First-principles data

Measurements on C20H20S2 (P-1) at ambient pressure find a volume of 10.03 Å³/atom (300 K, diffraction). When triclinic C20H20S2 (space group P-1) (external pressure of 0.5 GPa) is calculated with PET-MAD-S 1.6+D3(BJ) (machine-learned potential) (remark: doubtful: it relaxed to a cell whose proportions differ from the given one's by over 8%), the atomic volume is 8.9 Å³/atom.
When Ni3Mg2Si Laves phase (uniaxially strained by -1% along [0001]) is calculated with PET-MAD-S 1.6 (machine-learned potential), the atomic volume is 12.8 Å³/atom.
We ran r2SCAN on rhombohedral SnGa2ZnO6 (space group R3) and found that its atomic volume is 10.5 Å³/atom.
We ran rev-vdW-DF2 on monoclinic GaSbSe (space group Cm) and found that its atomic volume is 29.6 Å³/atom.
When tetragonal GaCo4Mn3 (space group I4/mmm) is calculated with r2SCAN, the atomic volume is 11.5 Å³/atom.
Measurements on unstrained Ni3Mo (Pmmn) find a volume of 11.90 Å³/atom (diffraction). We ran PET-OMat-S (machine-learned potential) on gamma-Ni3Mo (under biaxial strain of -2.4% in the (010) plane) and found that its atomic volume is 11.5 Å³/atom.
We ran GFN1-xTB (tight binding) on monoclinic ordered Ge0.125Si0.875 (space group Cm) (under biaxial strain of +0.8% in the (010) plane) and found that its atomic volume is 22.5 Å³/atom.
When monoclinic Cu4MgCaSr2Sb4 (space group C2/m) (under biaxial strain of +1% in the (001) plane) is calculated with PBEsol, the atomic volume is 23.1 Å³/atom.
We ran r2SCAN on orthorhombic CdCu2SiSe2Te2 (space group Fmm2) (under biaxial strain of -0.75% in the (100) plane) and found that its atomic volume is 24.9 Å³/atom.
We ran MACE-MPA-0 (machine-learned potential) on monoclinic TiMg2GeO6 (space group C2/m) and found that its atomic volume is 9.7 Å³/atom.
We ran r2SCAN+D3(BJ) on In3Ga5Se5S3 (space group P3m1) (at 0.5 GPa) and found that its atomic volume is 24.7 Å³/atom.
We ran HSE12 on orthorhombic Sn2Mn3 (space group Pnma) (under biaxial strain of -2.25% in the (001) plane) (remark: doubtful) and found that its atomic volume is 20.5 Å³/atom.
When orthorhombic HfTeF2 (space group Pmmn) is calculated with r2SCAN, the atomic volume is 15.3 Å³/atom.
As measured, AgAlTe2 (I-42d) at ambient pressure has a volume of 29.31 Å³/atom (diffraction). We ran LDA on AgAlTe2 (space group I-42d) (at 4.5 GPa) and found that its atomic volume is 27.2 Å³/atom.
We ran HSE06 on AlGaS2Se (space group Cm) and found that its atomic volume is 22.9 Å³/atom.
When trigonal CGe8Si3 (space group P3m1) is calculated with PBEsol, the atomic volume is 20.1 Å³/atom.